Computed values

MnNi2 [Fd-3m]; r²SCAN+rVV10 (remark: not the ground state); density of states within about 0.2 eV of the Fermi energy: 0.778 states/eV per atom; spin polarisation in the vicinity of the Fermi level: -60.67 %; maximum spin magnetic moment on a single atom: 4.007 Bohr magnetons
RbCuTe [P-6m2]; GW (G0W0 from PBEsol); calculated Eg: 1.25 eV
CaPtSiGe2 [I4mm], -1.2% biaxial strain in the (110) plane; HISS; mean atomic volume: 18.5 Å³ per atom
Sc8Se7S5 [C2]; DD-RSH-CAM; calculated Eg (direct): 1.833 eV
α-aluminium trifluoride [R-3c]; GGA-PBEsol; mean atomic volume: 11.0 Å³ per atom; vs experiment: volume = 10.90 Å³/atom (diffraction)
CuAgIn [Cc]; r2SCAN meta-GGA; theoretical density: 9.211 g/cm^3; average nearest-neighbour interatomic distance: 2.659 Å; a-axis lattice constant: 8.757 Å; lattice parameter b: 5.628 Å; lattice constant c: 5.135 Å; conventional unit cell angle β: 125.4 deg
Zr3Mo2 [R-3m]; r2SCAN meta-GGA; electron-phonon resistivity at 300 K: 54.4 micro-ohm cm
Sc2InAlN4 [P4mm], +2.25% biaxial strain in the (001) plane, other dimensions held; PET-OMat-S (machine-learned potential); elastic strain energy: 14.21 meV atom⁻¹; average in-plane stress (tensile positive): 8.418 GPa
RhPd [R-3m]; r2SCAN meta-GGA; density of states within about 0.2 eV of the Fermi energy: 1.639 states/eV per atom; ⟨vF⟩: 3.860 10⁵ m/s; intraband plasma frequency ωp (isotropic average): 7.622 eV; ħω_p,ab: 7.612 eV; c-axis unscreened plasma energy: 7.642 eV; bulk resistivity × MFP, directional mean: 4.236 10⁻¹⁶ Ω m²
K2CaCl4 [C2/m], +1% biaxial strain in the (010) plane; GGA-PBEsol; total (electronic + ionic) dielectric constant: 6.6
copper trifluoride [P6_322], -2% biaxial strain in the (10-10) plane; HSE06 hybrid DFT; calculated Eg (direct): 0.400 eV; elastic strain energy: -58.73 meV atom⁻¹; average in-plane stress (tensile positive): -1.504 GPa
SrZrP2O8 [C2/m]; HSE06 hybrid DFT; calculated Eg: 5.96 eV
Mo2Al [P-3m1]; HSE03 (remark: without LO-TO splitting); maximum zone-center phonon frequency (no LO-TO splitting): 312 1/cm
MgZn3O4 [Cmmm], -2.4% uniaxial strain along [100], other dimensions held; rigid-ion Morse (force field); elastic strain energy: 5.874 meV atom⁻¹; uniaxial stress (+ tensile, − compressive): -8.829 GPa
Cd2HgSeTe2 [Imm2]; Stillinger-Weber (force field); lowest zone-center optical phonon frequency (negative if imaginary): 54.89 1/cm
3R-tungsten(IV) sulfide, +2.4% uniaxial strain along [1-100], other dimensions held; rev-vdW-DF2; elastic strain energy: 6.942 meV atom⁻¹; uniaxial stress (+ tensile, − compressive): 5.401 GPa